According to r2SCAN, AlN$_6$Sc$_4$Y (space group Pmmm) has a V/N of 11.5 Å³/atom. According to r²SCAN+D3(BJ), AgBaScSe$_3$ (space group Cmcm) has a V/N of 25.0 Å³/atom. According to PBEsol, As$_3$CoNi$_3$Pd$_2$ (space group Amm2) has a V/N of 12.9 Å³/atom. According to vdW-DF3-opt1, Ca$_2$O$_4$Sn (space group Pbam) has a V/N of 13.0 Å³/atom. As measured, it has a volume of 13.02 Å³/atom (diffraction). According to PBEsol, In$_6$Ir (space group P4/mmm) (-1% biaxial strain in the (001) plane) has a V/N of 23.5 Å³/atom. At the r2SCAN level, Sc$_3$WZn$_2$ (space group P4/mmm) shows a V/N of 18.5 Å³/atom. At the BEEF-vdW level, beta-cristobalite O$_2$Si (space group I$\bar{4}$2d) (+0.8% biaxial strain in the (001) plane) shows a V/N of 15.3 Å³/atom. In experiments on unstrained O2Si (P3121), the volume is 12.56 Å³/atom (diffraction). At the r2SCAN level, wurtzite MgTe (+3% biaxial strain in the (0001) plane) shows a V/N of 34.9 Å³/atom. When unstrained MgTe (P63mc) is measured, the volume is 33.00 Å³/atom (diffraction). According to PET-OMAD-S (machine-learned potential), ordered SrZn$_{1.5}$Cd$_{0.5}$GeSi (space group C2) has a V/N of 19.9 Å³/atom. According to r2SCAN, CuMoRu (space group I4mm) has a V/N of 13.7 Å³/atom. According to HSE06, HfFeNiSi2 (space group I-4m2) has a V/N of 13.2 Å³/atom. According to LDA, Ga$_4$In$_2$PSb$_5$ (space group P3m1) has a V/N of 28.0 Å³/atom. At the HSE06 level, CPSb$_2$Ta$_4$ (space group P$\bar{3}$m1) shows a V/N of 17.1 Å³/atom. According to vdW-DF2, ordered InAl$_{0.5}$Ga$_{0.5}$Se$_3$ (space group P1) has a V/N of 30.7 Å³/atom. According to HSE06, Mg2ScPd3 (space group P4/mmm) has a V/N of 16.6 Å³/atom. According to PBEsol, TlCu3O2 (space group P2) has a V/N of 15.7 Å³/atom. According to r²SCAN+D3(BJ), ordered Zr$_{0.25}$Ti$_{0.75}$Te$_2$ (space group R$\bar{3}$m) (-0.5% uniaxial strain along [1-100]) has a V/N of 28.9 Å³/atom. At the MACE-MPA-0 (machine-learned potential) level, Ag2CuAsO4 (space group I-4) shows a V/N of 14.7 Å³/atom. At the PET-OMat-S (machine-learned potential) level, RbInTe2 (space group I4/mcm) shows a V/N of 38.9 Å³/atom. According to N12, ordered Sn$_{0.125}$Ge$_{0.75}$Si$_{0.125}$ (space group P3m1) has a V/N of 23.7 Å³/atom. According to optB88-vdW, Al3InSe4 (space group Pm-3m) has a V/N of 23.2 Å³/atom. According to HSE06, B4PAs2Sb (space group R3m) (-0.5% biaxial strain in the (11-20) plane) has a V/N of 14.0 Å³/atom. According to r²SCAN-L, β-WB (space group Cmcm) (+1.2% uniaxial strain along [010]) has a V/N of 10.5 Å³/atom. When unstrained WB (I41/amd) is measured, the volume is 10.27 Å³/atom (diffraction). According to OFR2, Au$_2$MgSnSr (space group I$\bar{4}$m2) has a V/N of 23.6 Å³/atom.